Calculated properties

According to GGA-PBEsol, the (100) surface of HfTi2Co4Sn2Sb (Imm2) has an E_surf of 1.89 J/m².
According to r2SCAN+U, CoSc2ZrO6 (I4/mmm) has a formation energy of -3.03 eV atom⁻¹.
According to r²SCAN, NbCrMnAl5 (I4mm) has a density of 4.72 g/cc, an energy above the lowest-energy combination of other phases of 68 meV/atom, a cohesive energy Ec of 4.20 eV atom⁻¹ and a N(EF) of 0.26 per eV per atom.
At the HSE06+D3 level, CoHfS3 (P-3m1) shows an average volume per atom of 20.4 Å³/atom.
At the r²SCAN level, Ba2CuZrN3 (P-1) shows a formation energy of -0.86 eV atom⁻¹.
At the r2SCAN+rVV10 level, GdIBr (P63mc) (remark: the magnetic order is undecided) shows a max. atomic moment of 7.35 μB, a spontaneous magnetization of 0.94 T and an energy of the lowest non-ferromagnetic order relative to the ferromagnetic state of 0.0 meV per magnetic atom.
According to r2SCAN+U, Ba3Ni2O5 (Cmce) has a density of 5.76 g/cc and an energy above the lowest-energy combination of other phases of 133 meV/atom.
According to the learned potential PET-MAD, at its own relaxed structure and not DFT's, AgScMoO5 (P21/c) has a volume after relaxation with a machine learning potential of 12.94 Å³/atom, a ML-potential energy of formation for structures optimised with the same potential of -2.273 eV atom⁻¹ and a MLIP energy above competing phases (MLIP-relaxed structures) of 59 meV/atom.
At the r²SCAN level, LaF3 (Pmmn) shows a computed band-gap energy of 6.27 eV. When LaF3 (P-3c1) is measured, the band gap is 10.0 eV (approximate).
According to r2SCAN+rVV10, MgRu2Te5 (Pmn21) has a density of 7.63 g/cc, an energy above the lowest-energy combination of other phases of 50 meV/atom and a cohesive energy Ec of 3.98 eV atom⁻¹.
According to r²SCAN, Cs2NiO3 (Cmcm) has a formation energy of -1.17 eV atom⁻¹.
According to r²SCAN, BaMn3FeF11 (C2) has a density of 4.09 g/cc, an energy above the lowest-energy combination of other phases of 45 meV/atom and a cohesive energy Ec of 4.68 eV atom⁻¹.
At the r²SCAN level, TiCr2Ir3 (I41/amd) shows an average volume per atom of 14.1 Å³/atom.
According to r²SCAN, Ti3W2B4C3 (P-6m2) has a bulk modulus of 299 GPa.
According to r2SCAN+rVV10, WBi3 (P3m1) has a density of 11.00 g/cc, an energy above the lowest-energy combination of other phases of 50 meV/atom, a cohesive energy Ec of 3.96 eV atom⁻¹ and a N(EF) of 0.21 per eV per atom.
According to r²SCAN, cubic K2SiH6 (Fm-3m) has an average volume per atom of 13.0 Å³/atom.
According to r²SCAN, Cu2MgO3 (Pmmn) has a density of 5.54 g/cc and a cohesive energy Ec of 4.47 eV atom⁻¹.
At the r²SCAN level, Li6Ca14P6SI14 (P-3) shows a net magnetic moment μ of 0.00 Bohr magnetons per atom.
According to r2SCAN+rVV10, Tl2S (P63/mmc) has a vacuum level offset ΔE_vac between the two sides of an isolated layer of 0.00 eV.
According to a learned potential, on a structure that the potential relaxed and DFT didn't, HfIrAl (Pnma) has a volume after relaxation with a machine-learning interatomic potential instead of DFT of 16.91 Å³/atom, a MLIP formation energy (MLIP-relaxed structure, no DFT relaxation) of -0.961 eV atom⁻¹ and a MLIP energy above competing phases (MLIP-relaxed structure, no DFT relaxation) of -56 meV/atom.
At the r2SCAN+rVV10 level, the (001) surface of MnV4Te4 (Cm) shows an E_surf of 0.50 J/m².
According to r²SCAN, Zr3Mo5N3 (P4/mmm) has a shear modulus μ of 143 GPa and a modulus of elasticity in tension of 362 GPa.
According to r²SCAN, Ni3Ga3Sn4 (Im-3m) has an average volume per atom of 18.1 Å³/atom.
At the the learned potential PET-MAD, at its own relaxed structure and not DFT's level, SrRh2Te5 (Pmn21) shows a volume after relaxation with a machine learning potential of 30.03 Å³/atom, a ML-potential energy of formation for structures optimised with the same potential of -0.679 eV atom⁻¹ and a MLIP energy above competing phases (MLIP-relaxed structures) of 189 meV/atom.
According to r²SCAN, the (111) surface of FeCo2B (Pnma) has an E_surf of 2.69 J/m².
At the r2SCAN+rVV10 level, Ti2SiO6 (Pnma) shows a net magnetic moment μ of 0.00 Bohr magnetons per atom.
According to r²SCAN, Mg2BeO3 (Pnma) has a density of 3.33 g/cc, an energy above the lowest-energy combination of other phases of 235 meV/atom and a cohesive energy Ec of 5.36 eV atom⁻¹.
According to r²SCAN, the (331) surface of Pd2MnIn (Fm-3m) has an electron work function of 4.25 eV.
According to AFQMC on cohesion (with the RPA's size correction), Be2AlO2N (R3m) has an AFQMC cohesive energy of 5.97 eV atom⁻¹ and a relative correlation contribution to the cohesive energy of 28 %.
At the r²SCAN level, alpha-AlH3 shows an average volume per atom of 8.3 Å³/atom. Experimentally, AlH3 (Pnnm) has a volume of 9.52 Å³/atom (293 K, diffraction).
At the G₀W₀@HSE06 with spin-orbit coupling level, CaAuSb (F-43m) (start: HSE06) shows a G0W0 class margin of 0.72 eV, a signed inversion gap at the G0W0 level (negative when bands are inverted) of -0.72 eV and a lasting inversion energy E_inv at the G_0W_0 level of -0.72 eV.
According to r²SCAN, (NO2)2Zr4(NO3)(PO4)2(OH)F10 (P1) has a density of 2.28 g/cc, an energy above the lowest-energy combination of other phases of 85 meV/atom and a cohesive energy Ec of 5.17 eV atom⁻¹.